formula; space group; case; method; average volume per atom [Å3/atom]; experimental value
monoclinic LaAu3SiAl; #10; -; PBE; 19.9; -
hexagonal AuAgCo2; #187; +2.25% uniaxial strain along [1-100]; EAM (force field); 14.3; -
YLuTa2O8; P2; at 3 GPa; MACE-MPA-0+D3(BJ) (machine-learned potential); 11.9; -
trigonal InAlLaN3; #156; -; PBEsol; 12.8; -
trigonal MgGeN2 (magnesium germanium nitride); #156; -; PBE; 12.3; -
rhombohedral GaScO3; #155; at 16 GPa; PBE; 10.3; -
CeIr2P2; P4/nmm; -; PBEsol; 16.1; -
CsCl-type cesium bromide; #221; -; PET-MAD-S 1.6 (machine-learned potential); 40.4; -
tetragonal Na2S (sodium sulfide); #136; -; r2SCAN+D3(BJ); 26.4; Na2S (Fm-3m): volume = 23.39 Å³/atom (diffraction)
trigonal SnSi2Ge3; #156; +1% biaxial strain in the (0001) plane; PBE; 25.1; -
hexagonal FeMnAs; #189; -; PBEsol; 12.5; volume = 13.38 Å³/atom (diffraction)
trigonal Ga3InN3Sb; #156; -0.5% biaxial strain in the (0001) plane; rev-vdW-DF2; 15.8; -